Palladium substituting for platinum in SrPtZn [Pnma] (1 in 8) was studied in DFT-r2SCAN, where its lattice constant a equals 7.432 Å, its lattice constant b equals 4.524 Å, its lattice constant c equals 7.779 Å, its mean distance from the doped site to its 4 nearest neighbours equals 2.704 Å and its change in volume per atom equals 0.246 %.
Calcium substituting for lanthanum in MgLaIr2Ge2 [P-3m1] (1 in 6) was studied in DFT-r2SCAN, where its lattice constant a equals 4.312 Å, its lattice constant c equals 6.988 Å, its mean distance from the doped site to its 14 nearest neighbours equals 3.351 Å and its change in volume per atom equals -0.502 %.
Within DFT-PBEsol, MoRu6Co3 [P3m1] is found to have a lattice constant a of 2.666 Å and a lattice constant c of 20.70 Å.
A substitutional lead impurity in fcc cobalt (1 in 27) was studied in DFT-PBEsol, where its lattice constant a equals 3.512 Å, its mean distance from the doped site to its 12 nearest neighbours equals 2.588 Å and its change in volume per atom equals 3.613 %.
Experiment gives H2PbAlO2F3 (P-1) a = 6.27, b = 6.821, c = 5.057 Å (X-ray diffraction, on the paper's own axes). artroeite (H2PbAlO2F3) was studied in DFT-HSE06, where its lattice constant a equals 5.045 Å, its lattice constant b equals 6.405 Å and its lattice constant c equals 6.849 Å.
La14YAl [P4/mmm] was studied in DFT-r2SCAN, where its lattice constant a equals 7.362 Å and its lattice constant c equals 10.33 Å.
Ti2VC [P63/mmc] was studied in DFT-r2SCAN, where its lattice constant a equals 2.957 Å, its lattice constant c equals 14.03 Å, its density equals 4.961 g/cm³, its mean distance to the nearest neighbour equals 2.287 Å and its shortest distance between two atoms equals 2.098 Å.
Within DFT-r2SCAN, I substituting for S (site 1 of 2) in BaCu2GeS4 [P3121] (1 in 36) is found to have a lattice constant a of 6.265 Å, a lattice constant c of 15.55 Å, a mean distance from the doped site to its 3 nearest neighbours of 2.742 Å and a change in volume per atom of 1.748 %.
Within DFT-HSE06, bromine substituting for fluorine (site 1 of 6) in MgScAg2F7 [Imm2] (1 in 28) is found to have a lattice constant a of 7.778 Å, a lattice constant b of 10.46 Å, a lattice constant c of 7.888 Å, a mean distance from the doped site to its 2 nearest neighbours of 2.780 Å and a change in volume per atom of 3.082 %.
Within DFT-r2SCAN, Ba2ScO4 [I4/mmm] is found to have a lattice constant a of 4.162 Å, a lattice constant c of 13.35 Å, a density of 5.510 g/cm³, a mean distance to the nearest neighbour of 2.253 Å and a shortest distance between two atoms of 2.081 Å.
Se substituting for O (site 6 of 6) in Ca2LaNbO6 [Pc] (1 in 24) was studied in DFT-HSE06, where its lattice constant a equals 5.687 Å, its lattice constant b equals 6.011 Å, its lattice constant c equals 9.980 Å, its mean distance from the doped site to its nearest neighbour equals 2.561 Å and its change in volume per atom equals 3.627 %.
A slab cut parallel to the (10-10) plane of Sc3RuPt2 (about 12 Å thick ({211} on the underlying cubic axes)) was studied in DFT-PBEsol, where its lattice constant a equals 4.556 Å, its lattice constant b equals 5.590 Å, its mean distance to the nearest neighbour equals 2.686 Å and its height between the outermost atoms equals 10.44 Å.
Germanium substituting for aluminum in YAu2Al3 [P6/mmm] (1 in 18) was studied in DFT-r2SCAN, where its lattice constant a equals 5.488 Å, its lattice constant c equals 4.274 Å, its mean distance from the doped site to its 8 nearest neighbours equals 2.750 Å and its change in volume per atom equals 0.229 %.
A nanosheet of Hf2SnS6 was studied in DFT-HSE06, where its lattice constant a equals 6.337 Å and its height between the outermost atoms equals 2.889 Å.
Within DFT-r2SCAN, strontium substituting for lanthanum in orthorhombic lanthanum lutetium oxide (1 in 8) is found to have a lattice constant a of 5.998 Å, a lattice constant b of 8.359 Å, a lattice constant c of 5.826 Å, a mean distance from the doped site to its 8 nearest neighbours of 2.752 Å and a change in volume per atom of -0.188 %.
Bismuth substituting for tellurium (site 6 of 8) in Cd3Hg5Te8 [Cm] (1 in 16) was studied in DFT-r2SCAN, where its lattice constant a equals 30.66 Å, its lattice constant b equals 4.633 Å, its lattice constant c equals 8.037 Å, its mean distance from the doped site to its 4 nearest neighbours equals 2.846 Å and its change in volume per atom equals 0.323 %.
Within DFT-PBEsol, bismuth substituting for tellurium in AgTeF6 [P-31c] (1 in 4) is found to have a lattice constant a of 5.710 Å, a lattice constant c of 10.45 Å, a mean distance from the doped site to its 6 nearest neighbours of 2.102 Å and a change in volume per atom of -0.904 %.
Hg substituting for Ag in RbAg2PS2Se2 [C2] (1 in 8) was studied in DFT-r2SCAN, where its lattice constant a equals 10.76 Å, its lattice constant b equals 6.773 Å, its lattice constant c equals 7.183 Å, its mean distance from the doped site to its 5 nearest neighbours equals 2.993 Å and its change in volume per atom equals 1.439 %.
Palladium substituting for gold in WPt6Au [P4/mmm] (1 in 4) was studied in DFT-r2SCAN, where its lattice constant a equals 3.967 Å, its lattice constant c equals 7.855 Å, its mean distance from the doped site to its 12 nearest neighbours equals 2.824 Å and its change in volume per atom equals -0.532 %.
Within DFT-r2SCAN, As substituting for Sn (8-fold site) in Sr5Sn3 [Fmmm] (1 in 12) is found to have a lattice constant a of 12.12 Å, a lattice constant b of 12.13 Å, a lattice constant c of 16.32 Å, a mean distance from the doped site to its 8 nearest neighbours of 3.530 Å and a change in volume per atom of -1.365 %.
Fr4HgP2 [C2/m] was studied in DFT-HSE06, where its lattice constant a equals 11.00 Å, its lattice constant b equals 6.351 Å, its lattice constant c equals 10.25 Å, its density equals 5.733 g/cm³, its mean distance to the nearest neighbour equals 3.130 Å and its mean distance from P to its nearest neighbour equals 2.401 Å.
Within DFT-r2SCAN, La3InGe [Fmmm] is found to have a lattice constant a of 7.437 Å, a lattice constant b of 9.667 Å, a lattice constant c of 16.69 Å, a density of 6.690 g/cm³, a mean distance to the nearest neighbour of 3.118 Å and a shortest distance between two atoms of 2.895 Å.
Within DFT-r2SCAN, Ca4Cu [P-1] is found to have a lattice constant a of 6.435 Å, a lattice constant b of 7.411 Å and a lattice constant c of 8.549 Å.
Within DFT-r2SCAN, Sn2Ge3STe4 [Cm] is found to have a lattice constant a of 7.733 Å, a lattice constant b of 20.83 Å and a lattice constant c of 4.569 Å.